At the DFT-PBEsol level, BaIrSiO6 (P312, #149) (+1% uniaxial strain parallel to [11-20]) shows a net magnetization of 0.1 Bohr magnetons per atom.
According to DFT-HSE06, CdPbBr6 (R-3) has a formation energy of -0.6 eV/atom.
At the DFT-PBEsol level, MgHgZn3Se5 (R3m, #160) shows a θ_D from elastic constants of 224.3 K.
At the DFT-r2SCAN level, HfZrVN3 (P63mc, #186) shows an ab-plane electron-phonon resistivity at 300 K of 54.69 μΩ-cm, a c-axis ρ_e-ph at 300 K of 54.62 μΩ-cm, a λ_ep of 0.342 and a mean free path l_e of conduction electrons at 300 K of 6.926 nm.
When unstrained BiInO3 (Pna21) is measured, the volume is 13.99 Å³/atom (diffraction). According to r²SCAN+D4, BiInO3 (Pna21, #33) (biaxially strained by +2.4% in the (001) plane) has a cell volume per atom of 14 Å^3/atom.
According to DFT (LDA), Y3NiAl4 (Im-3m, #229) has a D(E) averaged from about 0.4 eV below to about 0.4 eV above E_F of 0.769 states/eV per atom and a highest Γ-point phonon frequency of the simulation cell of 319.3 1/cm.
According to DFT-HSE06, TaCuPtPd (I-4m2) has a formation energy of -0.5 eV/atom.
According to r²SCAN+rVV10, Ba2CaB2Se6 (C2/m, #12) has a calculated energy band gap of 2.0 eV.
At the optB88-vdW level, SnPt2S2Se4 (C2, #5) shows a formation energy of -0.4 eV/atom.
According to DFT (LDA), BaSrSi (F-43m, #216) has a formation energy of -0.3 eV/atom.
According to WC, GaAl2As2Sb (I-4m2) has a calculated E_g^dir of 0.866 eV.
According to DFT (LDA), TlInCd2F4Cl2 (I4mm, #107) (2 GPa) has a cell volume per atom of 19 Å^3/atom.